Simulation summary

According to GGA-PBEsol, polar orthorhombic ZrO2 ((001) in-plane biaxial strain of -2%) has an electron band mass of 1.12 mₑ.

According to PET-OMAD-S (machine-learned potential), ScNbO4 [P-4m2] (remark: without LO-TO splitting) has a highest-frequency Γ mode without LO–TO splitting of 637 cm⁻¹.

According to MACE-MPA-0 (machine-learned potential), Li2MgPb [P63/mmc] has a Voigt–Reuss–Hill shear modulus of 18.29 GPa, a Young's modulus (Voigt–Reuss–Hill average) of 45.28 GPa, a C11 of 64.79 GPa, a C12 of 26.74 GPa, a C13 of 5.16 GPa and a C33 of 59.46 GPa.

According to MS2, Sc2InGaO6 [P-3m1] has an electron band mass of 0.30 mₑ.

According to PET-MAD-S 1.6 (machine-learned potential), C49 TiSi2 [Cmcm] has a mean atomic volume of 14.1 Å^3/atom. As measured, TiSi2 (Fddd) has a volume of 14.14 Å³/atom (diffraction).

At the DFT-LDA level, VPt2Se6 [C2/m] shows a mean density of states in a window of roughly ±0.2 eV centred on E_F of 0.524 states/eV per atom, a spin polarization ratio near the Fermi energy of 70.93 % and a maximum atom-resolved spin moment of 1.288 μ_B.

At the GGA-PBEsol level, Zn3InScO6 [R3m] (+3% [11-20] uniaxial strain) shows a mean atomic volume of 12.6 Å^3/atom.

According to GGA-PBEsol, CaZrPd4Bi2 [R-3m] ((0001) in-plane biaxial strain of +0.5%) has an out-of-plane strain ε_⊥ for the (0001) orientation of -0.540 %.

According to rev-vdW-DF2, W3MoTe8 [P-6m2] (-1.2% uniaxial strain along [11-20]) has a c-axis length of 28.27 Å, a density ρ of 9.145 g/cc, an average nearest-neighbor distance ⟨d_NN⟩ of 2.730 Å, a minimum first-shell coordination distance d_min of W of 2.731 Å, a longest W bond length in the first coordination shell of 2.740 Å and a mean lateral strain ε_lat of 0.216 %.

According to GGA-PBEsol, La2GaAl2As [Imm2] ((001) in-plane biaxial strain of +0.8%) (remark: doubtful) has a mean density of states in a window of roughly ±0.2 eV centred on E_F of 0.243 states/eV per atom.

At the PET-MAD-S 1.6 (machine-learned potential) level, K2AgAs [P63/mmc] shows a Voigt–Reuss–Hill shear modulus of 11.08 GPa, a Young's modulus (Voigt–Reuss–Hill average) of 27.25 GPa, a C11 of 50.14 GPa, a C12 of 21.24 GPa, a C13 of 10.95 GPa and a C33 of 11.59 GPa.

At the DFT-LDA level, Co3Ni2Si10 [C2/m] shows a mean atomic volume of 12.3 Å^3/atom.

At the r²SCAN+SOC level, tetragonal rutile SnO2 ((110) in-plane biaxial strain of +2%) shows a computed E_g^dir of 1.370 eV. Measurements on unstrained SnO2 (P42/mnm) find a band gap of 3.5 eV (approximate).

According to GGA-PBEsol, Co7PtPd6 [P4/mmm] (4 GPa) has a mean atomic volume of 12.5 Å^3/atom.

At the rev-vdW-DF2 level, cubic BaTiO3 [Pm-3m] (+1% [110] uniaxial strain) shows an electron band mass of 0.57 mₑ. Experiment gives unstrained BaTiO3 (P4mm) an electron mass of 6.5 m_e.

According to GGA-PBEsol, ordered W0.75Mo0.25Si2 [P2/m] ((010) in-plane biaxial strain of +3%) has a computed band gap E_g of 0.00 eV.

At the DFT-LDA level, GaB2N2As [Cm] shows a unit cell dimension a of 9.775 Å, a cell length b of 3.019 Å, a c-axis length of 4.387 Å, a density ρ of 5.480 g/cc, an average nearest-neighbor distance ⟨d_NN⟩ of 1.708 Å and a conventional unit cell angle β of 114.6 °.

At the GGA-PBE level, Ta4NbVC2N4 [P3m1] shows a mean atomic volume of 10.8 Å^3/atom.

According to MACE-MPA-0 (machine-learned potential), TaMo3N4 [P-3m1] has a compression modulus of 421 GPa.

At the revTPSS level, NaLaZr2O6 [Fm-3m] (remark: doubtful: it includes the strain energy of another functional's geometry) shows an E_f of -3.08 eV per atom.

According to PBE0, HfZr2TiO8 [P2/m] has a computed E_g^dir of 4.811 eV.

At the PBE+D3(BJ) level, Cs4BiNbCl12 [R-3m] shows an E_f of -1.74 eV per atom.

At the GW (G₀W₀@PBE) level, GeSi2 [Imm2] (1 GPa) shows a computed band gap E_g of 0.98 eV.

At the GGA-PBE level, Ga2NP [P3m1] ((0001) in-plane biaxial strain of +1.5%) shows a N(E_F) of 0.092 states/eV per atom, a strain energy E_s of 4.558 meV atom⁻¹ and an average in-plane stress (σ_xx + σ_yy)/2 (tensile > 0) of 3.019 GPa.

According to GGA-PBEsol, ordered Ge0.25Si0.75O2 [P2/m] ((010) in-plane biaxial strain of +2%) has an electron band mass of 0.44 mₑ.

At the DFT-LDA level, BaZrO3 [Pm-3m] (using the BaTiO3 cell parameters) shows a computed E_g^dir of 3.274 eV. Measurements on unstrained BaZrO3 (cubic perovskite, Pm-3m) find a smallest direct gap of 4.89 eV (UV-visible transmittance).

According to PET-OMat-S+D3(BJ) (machine-learned potential), W2MoSi6 [C222] (at 10 GPa) (remark: without LO-TO splitting) has a highest-frequency Γ mode without LO–TO splitting of 467 cm⁻¹.

According to GGA-PBE, Fe3Ni3Si2 [Pmmm] ((100) in-plane biaxial strain of +2%) has a mean density of states in a window of roughly ±0.2 eV centred on E_F of 0.649 states/eV per atom, a spin polarization ratio near the Fermi energy of -47.19 %, a maximum atom-resolved spin moment of 2.247 μ_B, a strain energy E_s of 3.836 meV atom⁻¹ and an average in-plane stress (σ_xx + σ_yy)/2 (tensile > 0) of 2.385 GPa.

According to PET-OMat-S (machine-learned potential), Ca2CrNiO6 [P4/mmm] (remark: without LO-TO splitting) has a highest-frequency Γ mode without LO–TO splitting of 699 cm⁻¹.

According to HSEsol, Sr2AlTaO6 [C2/m] has a computed band gap E_g of 5.11 eV.

According to GGA-PBEsol, MnCoNiGe [F-43m] has a magnetic moment of 1.12 Bohr magnetons per atom. In experiments on MnCoNiGe (alloy, Fm-3m), the saturation moment per atom is 1.025 μB (5 K, magnetisation isotherm to 50 kOe).

At the GGA-PBE level, an isolated sheet of MoTe2 (uniaxial ΔL/L_0 = -2% along the in-plane direction orthogonal to a shortest lattice vector) (remark: doubtful) shows a mean density of states in a window of roughly ±0.2 eV centred on E_F of 0.160 states/eV per atom.